When Zr₂CN (Pm) is calculated with LAK, the density of states within about 0.4 eV of the Fermi level is 0.324 states/eV per atom.
When Hf₃TaW₂N₆ (P6̄) is calculated with SevenNet-0 (machine-learned potential), the elastic Debye temperature is 304.0 K.
We ran PBE on Ag₂CuAl₃ (P3m1) and found that its density of states within about 0.4 eV of the Fermi level is 0.314 states/eV per atom.
We ran PBEsol on ZrTi2N3 (P2/m) and found that its lattice constant a is 5.316 Å, its lattice constant b is 3.070 Å and its lattice constant c is 7.514 Å.
When the Sc₃InN₄(100) surface (I4/mmm) (9.0 Å film) is calculated with HSE03, the calculated smallest direct gap is 2.152 eV.
When AlB2-type titanium diboride (P6/mmm) is calculated with PBEsol, the formation energy is -1.13 eV per atom. Experiment gives TiB2 (P6/mmm) a formation enthalpy of -323.9 kJ/mol.
We ran r2SCAN on a neutral zirconium vacancy (V_Zr) (site 1 of 2) in Zr₃TaC₄ (R3̄m) (32-atom cell, from the pure elements) and found that its formation energy is 8.12 eV.
When the RuCoGa₂(110) surface (P4/mmm) (8.2 Å film) is calculated with PBEsol, the calculated band gap is 0.00 eV.
We ran MACE-MPA-0 (machine-learned potential) on Be₃Zn₃Se₃TeS₂ (P31m) and found that its volume is 20.4 Å³ per atom.
When an ultrathin sheet of WSeTe (Pm) (2 layers) is calculated with HSE06@PBE, the ionization energy is 4.92 eV.
We ran PBE+D3(BJ) on an ultrathin sheet of InPN₂ (P3m1) (3 layers) and found that its mean distance to the nearest neighbour is 1.811 Å, its height between the outermost atoms is 18.24 Å and its mean spacing of the layers is 7.234 Å.
When an ultrathin sheet of ZnSnS₂ (R3m) (4 layers) is calculated with PBE0@PBE (remark: doubtful), the ionization energy is 6.01 eV.
When Ca₃Ag₃As₂P (P6̄2c) is calculated with LDA (remark: doubtful: it includes the strain energy of another functional's geometry), the energy of mixing from CaAgP and CaAgAs in the P-62m structure is 0.472 meV/atom.
When TiSnSi2O8 (P3) is calculated with rigid-ion Morse (force field), the highest zone-centre vibration of the computed cell is 1056 cm⁻¹.
We ran PBE+D3(BJ) on an ultrathin sheet of Bi₄TeS₅ and found that its hole mass (harmonic mean over directions) is 1.004 m_e.
We ran PBEsol on a neutral carbon vacancy (V_C) (next to 4 Ta and 2 Zr) in ZrTa₃C₄ (Pm3̄m) (32-atom cell) and found that its density of states within about 0.4 eV of the Fermi level is 0.308 states/eV per atom.
We ran PBEsol on Mg4CoNi (C222) and found that its volume is 16.6 Å³ per atom.
We ran PBE on the (100) surface of HfZrO4 (Cmmm) (6.9 Å film) and found that its ionization energy is 7.31 eV.
When CdMg₂ZnO₄ (Amm2) is calculated with PBEsol, the formation energy is -1.93 eV per atom.
We ran PBE on antimony-site germanium (Ge_Sb) in Na₂AgSb (Cmcm) (25% Ge) (remark: doubtful) and found that its net spin moment of the cell is 0.411 μB and its largest spin moment on one atom is 0.073 μB.
We ran LDA on a neutral H interstitial in Hf4TiS10 (P-1) (30-atom cell, from the pure elements) (remark: doubtful: it includes the strain energy of another functional's geometry) and found that its formation energy is -0.03 eV.
We ran PBEsol on a neutral fluorine vacancy (V_F) in parascandolaite (potassium magnesium fluoride) (40-atom cell) and found that its net spin moment of the cell is 1 μB and its largest spin moment on one atom is 0.039 μB.
We ran PBE on the dhcp cobalt(0001) surface (P6₃/mmc) (6.0 Å film) and found that its magnetic moment is 1.63 μB per atom.
When the hafnium titanate(001) surface (P2/c) (5.1 Å film) is calculated with r2SCAN, the electron affinity is 2.98 eV.